1. trigonal PtSn4Te10 in P-3m1, under 8 GPa: rev-vdW-DF2 average DOS within approximately ±0.4 eV of the Fermi level 0.484 states/eV per atom
2. antifluorite Li2O, +1.6% biaxial strain parallel to (111), zero out-of-plane strain: DFT (PBEsol) (remark: without LO-TO splitting) highest Γ-point phonon frequency 523 cm^-1 [measured: unstrained Li2O (antifluorite, Fm-3m): highest zone-centre phonon = 520 cm⁻¹ (powder, Raman spectroscopy)]
3. trigonal N2VW in P3m1, +3.6% shear, axes [1-100] and [11-20]: DFT-LDA average DOS within approximately ±0.2 eV of the Fermi level 0.805 states/eV per atom, strain energy 3.916 meV per atom, shear component of the stress tensor 2.950 GPa
4. monoclinic AlInN10Sc8 in P2/m, (001) in-plane biaxial strain of +1.5%: HSE06 hybrid DFT (remark: doubtful: the step to a band edge, which was taken from another method's bands, may not hold here) computed bandgap 1.29 eV
5. tetragonal GeSi9 in I-4: SevenNet-0 (machine-learned potential) minimum optical phonon frequency ω_min at the Γ point (imaginary modes negative) 147.3 cm^-1
6. Ge2ZrNbO6 in Pmm2: revPBE average DOS within approximately ±0.2 eV of the Fermi level 0.223 states/eV per atom
7. L12 MnNi3: SevenNet-0 (machine-learned potential) cell volume per atom 11.3 A^3/atom [measured: volume = 11.60 Å³/atom (diffraction)]
8. rhombohedral SSn2Te3 in R-3m, lattice fixed to that of Sn2Se3S: DFT (PBEsol) average DOS within approximately ±0.4 eV of the Fermi level 0.512 states/eV per atom
9. TiGe in F-43m, on the lattice of PbGe: DFT (PBE) (remark: without LO-TO splitting) highest Γ-point phonon frequency 150 cm^-1
10. monoclinic NbO8Sc2Ta in P2, +2.25% shear, axes [010] and [100]: mBJ effective mass of electrons 2.07 m₀
11. Hg2ZnTe3 in C2, +2% biaxial strain in the (001) plane, other dimensions held: RPBE+D3 effective mass of electrons 0.25 m₀
12. cubic Hg3La in Pm-3m: PBEsol+D3(BJ) ΔE_f -0.43 eV per atom